Formula; Symmetry; Case; Theory; Remark; Result; experiment
Mn2YBiO6; R3, rhombohedral; in the unit cell of Mg2YBiO6; HISS; -; net spin moment 0.80 μB/atom; -
CdZn3Se4; P-4m2, tetragonal; under biaxial strain of +1.5% in the (110) plane, other dimensions fixed; CHGNet 0.3.0 (machine-learned potential); without LO-TO splitting; maximum zone-center phonon frequency (no LO-TO splitting) 181 1/cm; -
CaPb3Ga4O10; P1, triclinic; -; DFT (PBEsol); -; theoretical band gap 1.38 eV; -
D019 Fe3Sn; P63/mmc; +1% uniaxial strain along [1-100], other dimensions held; HSE12; -; theoretical band gap 0.00 eV; -
TiS (titanium monosulphide); P-6m2, hexagonal; -; DFT (r2SCAN); -; average DOS within approximately ±0.4 eV of the Fermi level 0.271 states/eV per atom; -
Sc2RhZn3; R-3m; -; DFT (PBEsol); -; incompressibility 118 GPa; -
V2Ru; P4/mmm; -; DFT (r2SCAN); -; theoretical band gap 0.00 eV; -
K2Ca2BiAs; P4mm, tetragonal; under biaxial strain of -0.75% in the (001) plane; r2SCAN+D3(BJ)-ATM; -; "⟨ε∞⟩ 5.705; orientationally averaged refractive index in the long-wavelength limit 2.388"; -
AuCoS2; R-3m, rhombohedral; -; SevenNet-l3i5 (machine-learned potential); -; E_form -0.36 eV atom⁻¹; -
Li2TlI3; P-4m2, tetragonal; under 2 GPa; hybrid DFT (HSE06); -; theoretical direct band gap 4.073 eV; -
YNi2GeP; I4mm; -; DFT (PBEsol); -; incompressibility 147 GPa; -
Mg2Zn3O5; I-4m2, tetragonal; -; MS2; -; hole eff. mass (directional harmonic avg.) 0.933 mₑ; -
Ir4As4Te3Se; R3, rhombohedral; -; DFT (PBEsol); -; static relative permittivity 24.7; -
Na2Ni3; C2/m, monoclinic; -; PBEsol+DMFT; -; "largest screened d-shell local moment in the paramagnetic phase 0.498 μ_B; largest instantaneous d-shell moment m_inst 1.007 μ_B; mass enhancement m*/m 3.112"; -
3R-silver indium oxide; -; under biaxial strain of +1.6% in the (11-20) plane; DFT (PBEsol); -; cell volume per atom 14.9 Å3/atom; unstrained AgInO2 (R-3m): volume = 14.63 Å³/atom (diffraction)
LuCoIrGe2; I-4m2, tetragonal; -; DFT (r2SCAN); -; "a 3.992 Å; lattice parameter c 10.16 Å; mass per unit volume 11.71 g/cc; mean NN distance 2.525 Å; shortest Co nearest-neighbour distance 2.386 Å; distance from Co to its farthest first-shell neighbor 2.386 Å"; -